{"formula": "ordered Ta0.5Nb0.5W2", "sg": "Cmme", "case": "m/n superlattice, m = 2, n = 2", "xc": "GGA-PBEsol", "volume [Å³ per atom]": 16.2}
{"formula": "SnCoCu2", "sg": "Cmcm", "xc": "LDA", "volume [Å³ per atom]": 12.8}
{"formula": "Au2Ni2Pd2InGe", "sg": "P3m1", "case": "2 + 2 superlattice", "xc": "PET-OMat-S (machine-learned potential)", "volume [Å³ per atom]": 16.1}
{"formula": "Hf2Ti2CN", "sg": "P2", "case": "2 + 2 superlattice", "xc": "MACE-MPA-0 (machine-learned potential)", "volume [Å³ per atom]": 14.4}
{"formula": "AuAg", "sg": "P4/nmm", "case": "m/n superlattice, m = 2, n = 2", "xc": "MACE-MPA-0 (machine-learned potential)", "volume [Å³ per atom]": 18.0}
{"formula": "Ba3SrBiSb", "sg": "Imm2", "case": "1 + 1 superlattice", "xc": "GGA-PBE", "volume [Å³ per atom]": 44.0}
{"formula": "Ni3Pt3CoMn", "sg": "Pmm2", "case": "m/n superlattice, m = 1, n = 1", "xc": "PET-OMat-S (machine-learned potential)", "volume [Å³ per atom]": 13.1}
{"formula": "AgLi2Bi", "sg": "Fm-3m", "xc": "GGA-PBE", "remark": "doubtful: the cell's symmetry or starting geometry may have kept it from a lower structure", "volume [Å³ per atom]": 19.1, "measured": "AgLi2Bi (F-43m): volume = 19.10 Å³/atom (diffraction)"}
{"formula": "AlScGa2As4", "sg": "Pm", "case": "m/n superlattice, m = 1, n = 1", "xc": "GGA-PBE", "volume [Å³ per atom]": 25.2}
{"formula": "Ga3AsSb2", "sg": "P3m1", "xc": "GGA-PBE", "volume [Å³ per atom]": 27.9}
{"formula": "BiAuBa", "sg": "P63/mmc", "xc": "GGA-PBE", "volume [Å³ per atom]": 33.9, "measured": "volume = 31.84 Å³/atom (diffraction)"}
{"formula": "Cd2ZnS3", "sg": "P3m1", "xc": "GGA-PBEsol", "volume [Å³ per atom]": 22.9}
{"formula": "Pb4Pd", "sg": "Ccce", "xc": "GGA-PBEsol", "volume [Å³ per atom]": 26.9}
{"formula": "ordered Sn0.25Ge0.75Te0.5Se0.5", "sg": "R3m", "case": "m/n superlattice, m = 2, n = 2", "xc": "PET-OMat-S (machine-learned potential)", "volume [Å³ per atom]": 27.3}
{"formula": "ReWSe4", "sg": "P-6m2", "xc": "PBE+D3(BJ)", "volume [Å³ per atom]": 19.4}
{"formula": "SnTiSrBaO6", "sg": "P4mm", "case": "m/n superlattice, m = 1, n = 1", "xc": "LDA", "volume [Å³ per atom]": 12.7}
{"formula": "ordered CdS0.5Te0.5", "sg": "P-4m2", "xc": "Stillinger-Weber (force field)", "volume [Å³ per atom]": 29.1}
{"formula": "CuPt-ordered Ga0.5Al0.5As", "xc": "PET-OMAD-S (machine-learned potential)", "volume [Å³ per atom]": 22.8}
{"formula": "ordered MoS0.75SeTe0.25", "sg": "P3m1", "xc": "LDA", "volume [Å³ per atom]": 18.9}
{"formula": "NbTaC", "sg": "P3m1", "xc": "revPBE", "volume [Å³ per atom]": 14.2}
{"formula": "Bi8AuPd", "sg": "C222", "xc": "MACE-MPA-0 (machine-learned potential)", "volume [Å³ per atom]": 29.6}
{"formula": "Nb3CN2", "sg": "P-6m2", "xc": "PET-OMat-S (machine-learned potential)", "volume [Å³ per atom]": 11.3}
{"formula": "ThCr2Si2-type Co2SrP2", "sg": "I4/mmm", "xc": "GGA-PBE", "volume [Å³ per atom]": 16.6, "measured": "volume = 16.71 Å³/atom (diffraction)"}
{"formula": "SnTiO4", "sg": "Cmmm", "case": "m/n superlattice, m = 3, n = 3", "xc": "MACE-MPA-0 (machine-learned potential)", "volume [Å³ per atom]": 11.6}
{"formula": "MoWO6", "sg": "R-3m", "case": "2 + 2 superlattice", "xc": "LAK", "volume [Å³ per atom]": 13.9}
{"formula": "ordered K0.5Li0.5NbO3", "sg": "R3", "xc": "r²SCAN+D3(BJ)-ATM", "volume [Å³ per atom]": 12.4}
{"formula": "Ge2STe", "sg": "Pmc21", "xc": "LDA", "volume [Å³ per atom]": 23.2}
{"formula": "ZrSnS3Te", "sg": "P1", "case": "3 + 3 superlattice", "xc": "GGA-PBE", "volume [Å³ per atom]": 34.1}
{"formula": "In2Ga4AsPSb4", "sg": "P3m1", "case": "1 + 1 superlattice", "xc": "PET-MAD-S 1.6 (machine-learned potential)", "volume [Å³ per atom]": 28.2}
{"formula": "wurtzite AlAs", "sg": "P63mc", "xc": "rev-vdW-DF2", "volume [Å³ per atom]": 23.5, "measured": "AlAs (F-43m): volume = 22.67 Å³/atom (diffraction)"}
{"formula": "SnPdCuAg", "sg": "Pmn21", "xc": "rSCAN", "volume [Å³ per atom]": 16.3}
{"formula": "ordered ZnS0.5Te0.5", "sg": "P-4m2", "xc": "GGA-PBE", "volume [Å³ per atom]": 24.6}